{"compound": "spinel CuRh2S4", "space_group": "Fd-3m, no. 227", "method": "vdW-DF2", "P-wave velocity [km s⁻¹]": 5.02, "transverse speed of sound [km s⁻¹]": 2.47, "Debye temperature TD [K]": 310}
{"compound": "AlB2-type magnesium diboride", "method": "vdW-DF3-opt2", "P-wave velocity [km s⁻¹]": 10.8, "transverse speed of sound [km s⁻¹]": 6.71, "Debye temperature TD [K]": 1013, "measured": "Debye temperature 750 K (AlB2 type, calorimetric, specific heat)"}
{"compound": "rutile nickelous fluoride", "space_group": "P4_2/mnm, no. 136", "method": "r2SCAN+rVV10", "P-wave velocity [km s⁻¹]": 5.95, "transverse speed of sound [km s⁻¹]": 2.61, "Debye temperature TD [K]": 375, "measured": "longitudinal speed of sound 6.147 km/s (rutile, 300 K, isotropic Hill average from single-crystal elastic constants, ultrasonic pulse), transverse speed of sound 3.088 km/s (rutile, 300 K, isotropic Hill average from single-crystal elastic constants, ultrasonic pulse), Debye temperature 459 K (single crystal, from elastic constants)"}
{"compound": "orthorhombic iron diselenide", "method": "optB86b-vdW", "P-wave velocity [km s⁻¹]": 5.94, "transverse speed of sound [km s⁻¹]": 3.65, "Debye temperature TD [K]": 469, "measured": "Debye temperature 366 K (calorimetric, near 0 K, from T^3 law)"}